Calculations on the indium aluminum phosphide InAl2P3 (space group #119) with GFN1-xTB (tight binding) yield a volume of 23.1 A^3/atom.
With PBEsol, we obtain for KAg2PS4 (space group #121) ((100) in-plane biaxial strain of +1%) (remark: without LO-TO splitting) a highest Γ-point phonon frequency of 513 cm-1.
With PBE, we obtain for the nickel palladium silicide Ni3PdSi4 (space group #6) a DOS near EF (about ±0.2 eV) of 0.286 states/eV per atom.
Calculations on the yttrium indium aluminum nitride Y3In2Al3N8 (space group #8) ((001) in-plane biaxial strain of -0.8%) with PBEsol yield a longest N–neighbour distance in the first coordination sphere of 2.453 Å and a strain perpendicular to the (001) plane of 0.616 %.
With PBEsol, we obtain for CdSe (cadmium selenide) (space group #194) (constrained to the CdS lattice) a C44 of 27.05 GPa.
With PBEsol, we obtain for Au3Ag2In2Sn3 (space group Pm) a DOS near EF (about ±0.2 eV) of 0.387 states/eV per atom.
With r²SCAN+rVV10, we obtain for InGaZnO4 (space group R3m) a calculated Eg (direct) of 1.506 eV. In experiments on InGaZnO4 (R-3m), the band gap is 3.5 eV (single crystal).
Calculations on the indium gallium aluminum nitride InGa4AlN6 (space group #156) (-1% strain applied along the [0001] axis) with PBEsol yield a CBM effective mass of 0.17 m_e.
Calculations on the Ag-Pd-Au-Sn compound AgPd6AuSn4 (space group #164) with PBEsol (remark: doubtful) yield a DOS near EF (about ±0.4 eV) of 0.379 states/eV per atom.
Calculations on ordered Sn0.2Si0.8C (space group #119) with PBEsol yield a volume of 11.3 A^3/atom.
Calculations on RuAl (ruthenium aluminide) (space group #187) (constrained to the CoAl lattice) with PBE yield a lowest zone-centre optic mode frequency (negative when imaginary) of 260.9 cm-1.
With PBEsol, we obtain for the hafnium molybdenum oxide HfMoO5 (space group #6) (-4.5% strain applied along the [100] axis) a calculated band gap Eg of 0.00 eV.
With PBE, we obtain for the titanium molybdenum silicide TiMoSi4 (space group #38) (+1.6% strain applied along the [100] axis) a calculated band gap Eg of 0.00 eV.
With rSCAN, we obtain for KSrVO4 (potassium strontium vanadate) (space group #62) ((100) in-plane biaxial strain of -3%) a hole effective mass mh* harmonically averaged over directions of 2.064 m_e.
With PBE, we obtain for BaSrTi2O6 (BST50) (space group #123) (constrained to the BaSrHf2O6 lattice) a calculated Eg (direct) of 1.768 eV. Experimentally, BaSrTi2O6 (alloy, Pm-3m) has a smallest direct gap of 3.96 eV (film, optical transmittance).
With PBEsol, we obtain for D022 TiAl3 (space group I4/mmm) (-3% biaxial strain in the (001) plane) a DOS near EF (about ±0.2 eV) of 0.364 states/eV per atom, an average Fermi velocity of 5.237 10⁵ m/s and a mean in-plane stress σ∥ (positive = tensile) of -9.446 GPa.
Calculations on TaHfS2Se2 (space group #187) with rev-vdW-DF2 yield a volume of 21.9 A^3/atom.
With PET-OMAD-S (machine-learned potential), we obtain for MgSiN2 (magnesium silicon nitride) (space group #156) a bulk modulus B of 157 GPa. Experimentally, MgSiN2 (Pna21) has a bulk modulus of 184 GPa (powder).
Calculations on wurtzite boron phosphide (space group #186) with r2SCAN yield a hole effective mass mh* harmonically averaged over directions of 0.340 m_e, a Hill-averaged shear modulus GH of 173.9 GPa, an E_VRH of 389.2 GPa, a C11 of 426.9 GPa and a C12 of 57.80 GPa. When BP (F-43m) is measured, the shear modulus is 157 GPa (polycrystal, derived from nanoindentation modulus and X-ray bulk modulus) and the Young's modulus is 362 GPa (polycrystal, nanoindentation).
With PBEsol, we obtain for KLiO2 (space group P63/mmc) a formation energy of -0.95 eV atom⁻¹.
With PET-OMat-S (machine-learned potential), we obtain for the Ta-Ru-Co-In compound TaRuCoIn (space group #99) a formation energy of -0.21 eV atom⁻¹.
Calculations on Co2PtNi2 (space group R-3m) (+0.8% biaxial strain in the (0001) plane) with PBEsol yield a strain perpendicular to the (0001) plane of -0.498 %.
Calculations on GaS (gallium(II) sulfide) (space group #166) (-3% strain applied along the [1-100] axis) with PBE+D3(BJ) yield a lattice parameter along the a axis of 3.544 Å, a cell parameter along the c axis of 23.20 Å, a ρ of 3.942 g/cm^3, a longest S–neighbour distance in the first coordination sphere of 2.354 Å and an average strain perpendicular to the loading direction of 0.725 %. In experiments on unstrained GaS (3-layer polytype, R-3m), a = 3.605, c = 23.45 Å (powder X-ray diffraction). In experiments on unstrained GaS (P63/mmc), the density is 3.864 g/cm³.
With LDA, we obtain for WSTe (space group R3m) (-0.5% biaxial strain in the (0001) plane) a calculated Eg (direct) of 1.339 eV.
Calculations on the barium zirconium hafnium oxide Ba2ZrHfO6 (space group #225) with rev-vdW-DF2 yield a CBM effective mass of 0.47 m_e.
Calculations on ordered WS1.75Se0.25 (space group #156) ((0001) in-plane biaxial strain of +0.8%) with PBE+D3(BJ) yield a strain perpendicular to the (0001) plane of -0.257 %.
Calculations on the tantalum niobium nitride TaNbN (space group #156) with PET-OMAD-S (machine-learned potential) yield a C44 of 77.29 GPa, an isotropic Poisson ratio (VRH) of 0.338, a longitudinal wave velocity of the polycrystalline aggregate of 5.502 km/s, a polycrystalline shear wave velocity of 2.725 km/s and a Debye temperature from elastic constants of 385.0 K.
With PBEsol, we obtain for the manganese iron nitride Mn2Fe2N (space group #65) (remark: doubtful) a DOS near EF (about ±0.2 eV) of 1.201 states/eV per atom and a spin polarization around the Fermi energy of 20.99 %.
With EAM (force field), we obtain for the Zr-Al compound ZrAl (space group #123) a volume of 20.9 A^3/atom.
With r²SCAN+rVV10, we obtain for AlB3N4 (space group #12) ((001) in-plane biaxial strain of +0.5%) a volume of 9.0 A^3/atom.
With PBE+D3(BJ), we obtain for ordered W0.5Mo0.5O2 (space group #187) a lowest zone-centre optic mode frequency (negative when imaginary) of 23.55 cm-1.
With PBEsol, we obtain for GeSi11 (space group P3m1) a C33 of 188.8 GPa and a C44 of 55.11 GPa.